Calculated properties

We ran DFT (PBEsol) on the (11$\bar{2}$0) surface plane of hexagonal Cu$_{2}$CdSn (space group P$\bar{6}$m2) (4.2 Å thick layer) and found that its work function is 4.26 eV.
We ran rev-vdW-DF2 on an ultrathin sheet of Ga₄TeSeS₂ (space group No. 8) (1L) and found that its harmonic average of the effective mass of holes over crystal directions is 0.203 m0.
When GdY5 (space group Amm2) is calculated with DFT (r2SCAN), the mean density of states in a window of roughly ±0.2 eV centred on E$_{F}$ is 0.832 states/eV per atom, the spin polarization near the Fermi level is -5.19 % and the maximum site-projected spin moment is 7.660 Bohr magnetons.
We ran DFT (PBEsol) on As$_\text{S}$ in monoclinic Zr$_{2}$N$_{2}$S (space group C2/m) (+2.4% biaxial strain in the (11$\bar{2}$0) plane, 1/7 doping) and found that its substitution energy E$_{sub}$ is 2.76 eV.
We ran DFT-LDA on monoclinic Pt$_{6}$GeSi$_{5}$ (space group Pm) (remark: doubtful: it includes the strain energy of another functional's geometry) and found that its ΔH$_{f}$ is -0.61 eV atom⁻¹.
When MoSeTe (space group P3m1) is calculated with rev-vdW-DF2, the volume per atom is 22.8 Å³/atom.
We ran DFT (PBEsol) on the (010) surface plane of orthorhombic ZrTiO$_{4}$ (space group P2$_{1}$2$_{1}$2) (10.3 Å thick layer) and found that its conduction band minimum below the vacuum level is 3.73 eV.
We ran LAK on Si substituting for Al in B2 IrAl (space group Pm-3m) (1 in 16) (remark: doubtful: it includes the strain energy of another functional's geometry) and found that its substitution energy E$_{sub}$ is 1.93 eV.
We ran DFT (PBE) on the (110) surface plane of thortveitite-type Mg$_{2}$As$_{2}$O$_{7}$ (10.3 Å thick layer) and found that its conduction band minimum below the vacuum level is 4.47 eV.
We ran PET-OMat-S+D3(BJ) (machine-learned potential) on monoclinic Bi$_{4}$Sb$_{4}$S$_{6}$Te$_{3}$Se$_{3}$ (space group Pm) and found that its volume per atom is 27.4 Å³/atom.
We ran optB88-vdW on a two-dimensional structure of trigonal ZrAsBr (space group P3m1) (1 ML) (remark: doubtful) and found that its valence band maximum below the vacuum level is 5.60 eV.
We ran DFT (PBEsol) on orthorhombic Au$_{2}$In$_{2}$SnSb (space group Amm2) and found that its ΔH$_{f}$ is -0.15 eV atom⁻¹.
We ran PET-MAD-S 1.6 (machine-learned potential) on Si4GeC3 (space group P-43m) and found that its Γ-point frequency of the computational cell's topmost phonon branch is 704.2 cm⁻¹ and its ΔH$_{mix}$ relative to SiGe (F$\bar{4}$3m) and SiC (F$\bar{4}$3m) is 417.4 meV/atom.
When the (010) surface plane of orthorhombic ZrP$_{2}$ (space group Pnma) (7.0 Å thick layer) is calculated with DFT-LDA (remark: doubtful: it includes the strain energy of another functional's geometry), the γ$_{surf}$ is 1.80 J/m^2.
When the (001) surface plane of beta-SbO$_{2}$ (space group C2/c) (11.7 Å thick layer) is calculated with DFT (r2SCAN), the theoretical bandgap energy is 0.00 eV. As measured, bulk SbO2 (Pna21) has a band gap of 3.26 eV (powder, UV-vis absorption at room temperature).
When As$_\text{S}$ (next to 3 In) in trigonal InGa$_{3}$Se$_{2}$S$_{2}$ (space group P3m1) (sublattice concentration 1/8) is calculated with DFT-LDA (remark: doubtful), the total magnetic moment per cell is 0.207 Bohr magnetons and the maximum site-projected spin moment is 0.115 Bohr magnetons.
We ran DFT (PBEsol) on the (100) surface of MgCdHg3S5 (space group Imm2) (4.1 Å film) and found that its conduction band minimum below the vacuum level is 4.21 eV.
We ran PET-OMat-S (machine-learned potential) on tetragonal Ti$_{2}$Rh$_{3}$Co$_{3}$ (space group P$\bar{4}$m2) and found that its ΔH$_{f}$ is -0.45 eV atom⁻¹.
We ran DFT (PBE) on the (0001) surface plane of hexagonal TaSi$_{2}$ (11.0 Å thick layer) and found that its theoretical bandgap energy is 0.00 eV. Experiment gives bulk TaSi2 (P6222) a band gap of 0 eV (a metal, no gap).
When the (111) surface plane of cubic Na$_{2}$O (space group Fm$\bar{3}$m) (16.0 Å thick layer) is calculated with HSE06@PBE, the valence band maximum below the vacuum level is 4.34 eV.
We ran DFT (r2SCAN) on Ti$_\text{Zr}^{0}$ in orthorhombic ZrTiN (space group Pmn2$_{1}$) (24-atom supercell) and found that its mean density of states in a window of roughly ±0.4 eV centred on E$_{F}$ is 0.492 states/eV per atom.
When the (100) surface plane of tetragonal Sc$_{2}$Ni$_{2}$Sn (space group P4/mbm) (7.0 Å thick layer) is calculated with DFT (r2SCAN) (remark: doubtful: it includes the strain energy of another functional's geometry), the γ$_{surf}$ is 1.57 J/m^2.
When hexagonal RbC$_{8}$ (space group P6/mmm) is calculated with DFT (PBE) (remark: doubtful), the mean density of states in a window of roughly ±0.2 eV centred on E$_{F}$ is 0.227 states/eV per atom.
When Si substituting for Al (next to 6 Al, 2 Ni and 3 Pt) in PtNiAl3 (space group Cm) (under -0.5% of biaxial strain in the (11-20) plane, 1 in 18) is calculated with DFT (PBEsol), the lattice parameter a is 7.081 angstrom, the b-axis lattice constant is 4.113 angstrom, the cell length c is 5.015 angstrom, the average distance from the impurity site to the 11 nearest atoms is 2.736 angstrom and the per-atom volume change ΔV/V$_{0}$ is -0.209 %.
When the (110) surface plane of tetragonal TiWRh$_{2}$ (space group P4/mmm) (9.8 Å thick layer) is calculated with DFT (PBEsol), the γ$_{surf}$ is 2.87 J/m^2.
When rhombohedral Sn$_{4}$C$_{3}$Ge (space group R3m) is calculated with rev-vdW-DF2, the mean density of states in a window of roughly ±0.4 eV centred on E$_{F}$ is 0.160 states/eV per atom.
When tetragonal TiWRu$_{2}$ (space group P4/mmm) is calculated with DFT (PBEsol), the mean density of states in a window of roughly ±0.2 eV centred on E$_{F}$ is 0.717 states/eV per atom and the average band velocity magnitude at E$_{F}$ is 4.504 10⁵ m/s.
When the (110) surface plane of c-BN (5.1 Å thick layer) is calculated with DFT (PBE), the mean nearest-neighbour distance is 1.486 angstrom, the vertical distance between the film's topmost and bottommost nuclei is 3.825 angstrom and the shortest interatomic contact is 1.461 angstrom.
When the (110) surface of antifluorite Na2Se (space group Fm-3m) (9.7 Å film) is calculated with DFT (r2SCAN), the valence band maximum below the vacuum level is 4.79 eV.
When In$_\text{Sn}$ (site 1 of 2) in rhombohedral CdZnSn$_{2}$O$_{6}$ (space group R3) (sublattice concentration 1/8) is calculated with DFT (PBEsol), the theoretical largest gap near E$_{F}$ is 1.099 eV and the theoretical energy gap between occupied and unoccupied states is 0.000 eV.
We ran DFT (PBEsol) on the (100) surface plane of tetragonal Sr$_{2}$ZrTiO$_{6}$ (space group I4/m) (11.2 Å thick layer) and found that its conduction band minimum below the vacuum level is 3.18 eV.
When Ta substituting for Ti (site 3 of 4) in ZrTiSi2 (space group Pm) (12.5% Ta) is calculated with AM05 (remark: doubtful: the average over energy may be far from the value at the Fermi level itself, and can even change the other way), the mean density of states in a window of roughly ±0.4 eV centred on E$_{F}$ is 0.363 states/eV per atom.